Computed values

ordered Al0.5Ga0.5I3O9 (P3, No. 143) | SevenNet-l3i5 (machine-learned potential) | volume per atom: 15 A^3/atom
dicobalt germanide (Pnma, No. 62) | DFT-PBEsol | volume per atom: 11 A^3/atom
ordered In0.5Al0.25Ga0.25As0.75Sb0.25 (Pm, No. 6) | DFT (LDA) | volume per atom: 26 A^3/atom
PtPdSe4 (P21/c, No. 14) | DFT-PBEsol | volume per atom: 22 A^3/atom
Zr5SiSb3 (P63/mcm) | MACE-MPA-0 (machine-learned potential) | volume per atom: 21 A^3/atom
ordered Ga0.2Al0.8Sb (Imm2, No. 44) | DFT-r2SCAN | volume per atom: 29 A^3/atom
Pt2Mo-type VNi2 | DFT (LDA) | volume per atom: 11 A^3/atom [experiment: volume = 11.57 Å³/atom (diffraction)]
sphalerite-type cadmium(II) selenide | PET-MAD-S 1.6 (machine-learned potential) | volume per atom: 29 A^3/atom [experiment: CdSe (P63mc): volume = 28.05 Å³/atom (diffraction)]
ordered AlP0.5As0.5 (Cm, No. 8) | DFT-PBEsol | volume per atom: 22 A^3/atom
Sc2InAlGaN5 (Imm2) | DFT-PBEsol | volume per atom: 11 A^3/atom
YScNb2O8 (P2, No. 3) | SevenNet-0 (machine-learned potential) | volume per atom: 13 A^3/atom
LiFeAs (P4/nmm) | DFT-PBE (remark: doubtful) | volume per atom: 15 A^3/atom [experiment: volume = 14.94 Å³/atom (100 K, diffraction)]
Ta3Nb4W (Pmmm, No. 47) | DFT-r2SCAN | volume per atom: 18 A^3/atom
gallium monophosphide | CHGNet 0.3.0 (machine-learned potential) | volume per atom: 21 A^3/atom [experiment: volume = 20.24 Å³/atom (diffraction)]
SrPd2Ge2 (I4/mmm, No. 139) | PET-OMAD-S (machine-learned potential) | volume per atom: 19 A^3/atom
ScRu (R-3m, No. 166) | DFT-PBE | volume per atom: 17 A^3/atom [experiment: ScRu (Pm-3m): volume = 16.43 Å³/atom (diffraction)]